Calculated properties

With B3LYP, we obtain for chalcopyrite silver indium sulfide (+1.5% shear strain between [100] and [001]) a calculated band gap of 1.70 eV. In experiments on unstrained AgInS2 (chalcopyrite, I-42d), the band gap is 1.9 eV (direct, at unspecified low temperature, electroreflectance).
With HSE06, we obtain for orthorhombic AuBrCs2I2Rb2 (Cmmm) (remark: doubtful: it includes the strain energy of another functional's geometry) an energy of mixing from Cs2Rb2AuBr3 and Cs2Rb2AuI3 in the Cmmm structure of 3.505 meV/atom.
With PBEsol+D3(BJ)+U, we obtain for trigonal As2EuMg2 (P-3m1) a volume of 23.0 Å³ per atom.
Calculations on tetragonal AgBa2Sr (P4/mmm) with PET-MAD-S 1.6 (machine-learned potential) (remark: without LO-TO splitting) yield a highest zone-center phonon of 88 cm⁻¹.
Calculations on Sr2ZrAlO6 (Fm-3m) with MACE-MPA-0 (machine-learned potential) yield a formation energy of -3.06 eV per atom.
With optB88-vdW, we obtain for hexagonal B4MoY (P6/mmm) a density of states within about 0.2 eV of the Fermi level of 0.302 states/eV per atom.
Calculations on rhombohedral MgTe4Zn3 (R3m) with r2SCAN yield a formation energy of -0.67 eV per atom.
With r2SCAN, we obtain for monoclinic Sb3SeTe2Y6 (C2/m) a calculated band gap of 0.00 eV.
With PBEsol, we obtain for rhombohedral AsCuSeSn (R3m) a volume of 23.9 Å³ per atom.
Calculations on Lu2Ti2O7 (C2/m) (+3% uniaxial strain along [001]) with HSE06 yield a volume of 14.4 Å³ per atom.
With LDA, we obtain for tetragonal HgMgSe2 (I-42d) (+2% uniaxial strain along [001]) a volume of 27.0 Å³ per atom.
With LDA, we obtain for tetragonal CMn2 (I4/mcm) (on the lattice of Mn2B) a magnetic moment of 0.08 μB per atom.
With HSE06, we obtain for TiNb5W2Al4 (I4mm) (+1.2% shear strain between [110] and [001]) a calculated band gap of 0.00 eV.
With LDA, we obtain for Co9Ni2Ir (P-62m) a density of states within about 0.4 eV of the Fermi level of 1.250 states/eV per atom, a spin polarisation near the Fermi level of -22.85 % and a largest spin moment on one atom of 1.611 μB.
Calculations on monoclinic CdMgS7Zn5 (Cm) with MACE-MPA-0 (machine-learned potential) yield a bulk modulus of 65 GPa.
With PBEsol, we obtain for rhombohedral Al5AsP2Sb2 (R3m) (remark: without LO-TO splitting) a highest zone-center phonon of 435 cm⁻¹.
With PET-MAD-S 1.6 (machine-learned potential), we obtain for orthorhombic F3K2Rb (Immm) a bulk modulus of 27 GPa.
With PBEsol, we obtain for WC-type niobium nitride (-2% biaxial strain in the (10-10) plane) a lattice constant c of 2.799 Å, a density of 8.566 g/cm³, a mean distance to the nearest neighbour of 2.187 Å, a shortest distance from Nb to its first shell of neighbours of 2.187 Å, a longest distance from Nb to its first shell of neighbours of 2.206 Å and a strain normal to the (10-10) plane of 1.260 %. In the lab, unstrained NbN (P-6m2) shows a = 2.94, c = 2.79 Å (diffraction). In the lab, unstrained NbN (fcc, Fm-3m) shows a density of 8.47 g/cm³.
Calculations on orthorhombic AlW (Pmma) with HSE06 yield a calculated band gap of 0.00 eV.
Calculations on tetragonal Mo2V5 (I4/mmm) (at 10 GPa) with r2SCAN (remark: without LO-TO splitting) yield a highest zone-center phonon of 313 cm⁻¹.
Calculations on rhombohedral HILu (R-3m) with r2SCAN+D3(BJ) yield a formation energy of -1.22 eV per atom.
Calculations on orthorhombic ZrS2 (zirconium disulfide) (Pbca) with evGW@r2SCAN yield a calculated smallest direct gap of 1.950 eV.
Calculations on Ruddlesden-Popper Fe2O6Sr3 (+3% shear strain between [001] and [110]) with WC (remark: not the ground state) yield a density of states within about 0.4 eV of the Fermi level of 0.372 states/eV per atom, a spin polarisation near the Fermi level of -70.04 % and a largest spin moment on one atom of 3.539 μB.
Calculations on SrMgCo2Si2 (P-3m1) with PET-OMat-S (machine-learned potential) yield a bulk modulus of 78 GPa.
With LDA, we obtain for fct iron platinum a lowest optical phonon at the zone centre (negative if imaginary) of 173.8 cm⁻¹.
With r2SCAN+D3(BJ), we obtain for monoclinic Br4ClIIn2 (Cm) a calculated smallest direct gap of 2.837 eV.
With r2SCAN, we obtain for post-perovskite magnesium metasilicate (+2% uniaxial strain along [010]) an energy relative to the unstrained cell of 3.882 meV/atom and a uniaxial stress, positive in tension of 8.153 GPa.
Calculations on trigonal AgH6Rb2Rh (P-3m1) with LDA yield a formation energy of -0.37 eV per atom.
With r2SCAN, we obtain for hexagonal CGaNbZr (P63mc) a density of states within about 0.2 eV of the Fermi level of 0.289 states/eV per atom.
Calculations on orthorhombic CdMg2Te4Zn (Pmm2) with PBEsol yield a mean electronic relative permittivity of 7.090 and a long-wavelength refractive index (mean over directions) of 2.663.
With PET-MAD-S 1.6 (machine-learned potential), we obtain for monoclinic Ba4Cd2PSb3 (Cm) a shear modulus (Hill average) of 16.96 GPa, a Young's modulus (Hill average) of 43.97 GPa, a Poisson's ratio (Hill average) of 0.297, a longitudinal speed of sound in a polycrystal of 3.298 km/s, a transverse speed of sound in a polycrystal of 1.773 km/s and an elastic Debye temperature of 178.4 K.
With r2SCAN+rVV10, we obtain for monoclinic PtS2Se2Ti (C2/m) a formation energy of -0.87 eV per atom.